DFT results

DFT (r2SCAN) gives ThAu [Cmcm] (+3% biaxial strain in the (001) plane) (remark: doubtful) an average band velocity magnitude at E_F of 3.514 10⁵ m/s.
Experimentally, C (cubic, Fd-3m) has a transverse speed of sound of 12.31 km/s (298 K, quasi-isotropic). Experimentally, C (diamond, Fd-3m) has a Poisson's ratio of 0.07 (CVD), a Knoop hardness of 8000 kgf/mm² (natural), a longitudinal speed of sound of 17.5 km/s and a Debye temperature of 2200 K (single crystal, calorimetric). PET-OMat-S (machine-learned potential) gives lonsdaleite (C) a C44 of 465.8 GPa, a ν_H of 0.067, a calculated Vickers hardness (empirical relation) of 78.28 GPa, a longitudinal acoustic velocity (polycrystalline average) of 17.93 km s⁻¹, a polycrystalline transverse sound velocity of 12.21 km s⁻¹ and an elastic-constant Debye temperature T_D of 2214 K.
r2SCAN+rVV10 gives SrSnBr4 [P4/nmm] (remark: doubtful: it includes the strain energy of another functional's geometry) a formation energy of -1.69 eV/atom.
DFT-PBEsol gives ZrTi2 [P6/mmm] (+1% biaxial strain in the (0001) plane) (remark: without LO-TO splitting) a highest optical phonon frequency at Γ of 189 cm-1.
DFT-PBEsol predicts that HfMn3Fe3SiGe5 [P2] has a shortest Ge–neighbor distance in the first coordination shell of 2.441 Å and a maximum first-shell bond length around germanium of 3.131 Å.
As measured, unstrained Fe0.5Co0.5 (Pm-3m) has a saturation moment per atom of 2.42 μB (magnetization). DFT-PBEsol gives B2 CoFe [Pm-3m] (-3% uniaxial strain along [110]) a net spin moment of 2.21 μB per atom.
DFT-PBE predicts that Sc3CoGeSi [Pnma] has a unit-cell edge length a of 10.82 Å, a cell parameter along the b axis of 4.015 Å and a lattice constant c of 10.07 Å.
r2SCAN+D3(BJ) gives ZrMoS4 [P-6m2] a ρ of 4.360 g/cm³, a ⟨d_NN⟩ of 2.488 Å, a unit-cell edge length a of 3.362 Å, a lattice constant c of 12.28 Å and a ⟨d_NN⟩ (Zr site, 6-fold coordination) of 2.526 Å.
PBE+D3(BJ) predicts that TiNbI8 [C2] has a net spin moment of 0.10 μB per atom.
DFT-PBEsol predicts that BaCaTi2O6 [P4/mmm] (+1% uniaxial strain along [110]) has an elastic strain energy of 0.959 meV per atom and a σ (uniaxial, tension positive) of 2.820 GPa.
MACE-MPA-0 (machine-learned potential) gives MgGeSn2O6 [R3] a volume of 12.7 Å³/atom.
PW91 predicts that Ta3SbO10 [P4mm] has a theoretical min. direct gap of 1.704 eV.
rigid-ion Morse (force field) predicts that Mg5ZnO6 [C2/m] has a volume of 9.4 Å³/atom.
DFT-PBEsol gives Ti3Ta3C4Si2 [P3m1] (+4.5% biaxial strain in the (10-10) plane, other dimensions held) a density of states within about 0.4 eV of the Fermi energy of 0.427 states/eV per atom, an elastic strain energy of 71.36 meV per atom and an average in-plane stress (tensile positive) of 18.72 GPa.
DFT-PBEsol gives Tl2InI3 [Cmmm] a CBM effective mass of 0.27 m_0.
PET-OMat-S (machine-learned potential) predicts that Cd2MgS2Se [Imm2] has a volume of 26.3 Å³/atom.